Simulation summary

Hg4Te3S in P-4m2 | DFT (r2SCAN) | volume 33.0 Å³/atom
InGeTe3 in P-31m | r²SCAN with independent particles and HSE06's gap | spread of the onset of absorption between polarisations 0.10 eV | electronic permittivity by independent particles 12.76 | limiting solar efficiency of a film 500 nm thick 11.0 % | absorption coefficient at 589 nm 26.27 per μm
ordered Mg0.6Hg0.4Se in I-4m2 | DFT (r2SCAN) | electronic permittivity 6.35 | lowest optical vibration at Γ 17 cm⁻¹ | highest vibration at Γ, with the longitudinal shift 325 cm⁻¹
FeSi-type RuSi in P213 | r²SCAN0 | calculated least direct gap 1.63 eV | calculated band gap with spin-orbit coupling 1.40 eV | density 8.46 g/cm³ | energy above competing phases -121 meV/atom; vs expt.: band gap 0.31 eV (activated resistivity), density 8.25 g/cm³ (FeSi type)
KZnAs in P-6m2 | hybrid DFT (HSE06) | complexity factor of the electrons in HSE06 1.1 | electron mass in HSE06, in the lightest direction 0.09 mₑ | electron mass in HSE06, in the heaviest direction 0.29 mₑ | least vertical distance from the electrons' band to the next, near its edge, in HSE06 1.75 eV | assured complexity factor of the electrons in HSE06 1.12 | assured density-of-states mass of the electrons in HSE06 0.13 mₑ
Sr2LaNbO6 in P21/c, (11-2) slab | DFT (r2SCAN) | surface energy 0.87 J/m2
Ba3GaN3 in P63/m | hybrid DFT (HSE06) | calculated least direct gap 1.28 eV
CaRuO4 in Pbcn | DFT (r2SCAN) | net magnetic moment 0.00 μB/atom